DFT results

| formula | space group | case | functional | remark | result | lab value |
|---|---|---|---|---|---|---|
| trigonal NbZrC | No. 156 | - | DFT (r2SCAN) | - | density of states N(E) averaged over approximately EF ± 0.2 eV 0.967 states/eV per atom; average band velocity magnitude at EF 2.839 10⁵ m/s | - |
| ZrSi2O6 | C222 | - | DFT-PBE | - | atomic volume 17 Å3/atom | - |
| CuGaSSe | Cc | - | SevenNet-0 (machine-learned potential) | - | atomic volume 21 Å3/atom | - |
| rhombohedral BaPbOS | No. 160 | under uniaxial strain of +2% in the [0001] direction | RPBE | - | ΔE vs. the undeformed cell 1.736 meV per atom; longitudinal stress in uniaxial tension (+) or compression (−) 1.042 GPa | - |
| rocksalt ScN | No. 225 | (001)-plane biaxial strain: -2% | DFT-PBE | without LO-TO splitting | highest Γ-point phonon frequency 350 cm-1 | ScN (Fm-3m): highest zone-centre phonon 340.7 cm⁻¹ (film, spectroscopic ellipsometry) |
| cubic Rb₂MoHgF₆ | No. 225 | - | DFT-PBEsol | - | formation energy -2.3 eV atom⁻¹ | - |
| Ag3NO4 | P-43n | - | MACE-MPA-0 (machine-learned potential) | - | formation energy -0.1 eV atom⁻¹ | - |
| monoclinic ordered Hf₀.₅Zr₀.₂₅Ti₀.₂₅S₀.₅Se₁.₅ | No. 8 | (100)-plane biaxial strain: +0.75% | r²SCAN+D3(BJ) | - | calculated Eg 0.3 eV | - |
| hexagonal Nb₂W₃C₂N₃ | No. 187 | (0001) plane strained biaxially by +2%, remaining dimensions unchanged | DFT (r2SCAN) | - | density of states N(E) averaged over approximately EF ± 0.2 eV 0.237 states/eV per atom; mean biaxial stress (tension positive) 15.93 GPa | - |
| WTe₂ | - | two-dimensional (2D) nanosheet, uniaxially strained in-plane by +4%, normal to a shortest lattice vector, remaining dimensions unchanged | DFT-PBE | - | calculated Eg 0.0 eV | - |
| alpha-MnAs | - | - | DFT-PBEsol | - | magnetic moment 1.4 μB/atom | saturation moment per atom 1.7 μB (NiAs type) |
| zincblende MnN | - | - | AM05 | doubtful | density of states N(E) averaged over approximately EF ± 0.2 eV 0.591 states/eV per atom | - |
| Cd2Zn3S3Te2 | R3m | +0.5% biaxial strain in the (11-20) plane | Stillinger-Weber (force field) | - | ΔE vs. the undeformed cell 0.512 meV per atom; mean biaxial stress (tension positive) 0.647 GPa | - |
| monoclinic HfRu₂IrO₈ | No. 12 | +2.4% strain along the [100] axis, no transverse cell relaxation | MACE-MPA-0 (machine-learned potential) | - | ΔE vs. the undeformed cell 5.363 meV per atom; longitudinal stress in uniaxial tension (+) or compression (−) 6.290 GPa | - |
| hexagonal ordered BiIn₀.₅Ga₀.₅O₃ | No. 187 | - | r²SCAN+D4 | - | calculated Eg 1.6 eV | - |
| zincblende AlP | - | - | DFT-PBE | - | atomic volume 21 Å3/atom | - |